Simulation summary

BaIrO6Si (P312), [0001]–[11-20] shear strain: +6.75% by PBEsol (remark: doubtful) → strain energy per atom 6.213 meV/atom, tangential stress 2.044 GPa
Nb15Sn (Pm-3m) by vdW-DF2 → mean density of states in a window of roughly ±0.4 eV centred on EF 1.168 states/eV per atom
CrIr3Mn2 (Amm2), keeping the CrIr3Ru2 lattice by vdW-DF2 (remark: doubtful) → magnetization M 0.15 μB per atom
ZnSe (P63/mmc) by MACE-MPA-0 (machine-learned potential) → average volume per atom 19.4 Å³/atom [experimental value: ZnSe (F-43m): volume 22.76 Å³/atom (diffraction)]
Ca2O4V (I4/mmm) by PET-OMat-S (machine-learned potential) → elastic tensor component C44 73.79 GPa, Poisson's ratio (Voigt–Reuss–Hill average) 0.283, vL (polycrystal) 7.708 km/s, polycrystalline shear wave velocity 4.242 km/s, θD from elastic constants 605.8 K
Ir3SnY3 (Cmcm) by MACE-MPA-0 (machine-learned potential) → B0 109 GPa
La3Rh4Si4 (Immm) by PBEsol → formation energy per atom -1.03 eV/atom
Al2O6SrZr (P4/mmm) by AM05 → average volume per atom 10.0 Å³/atom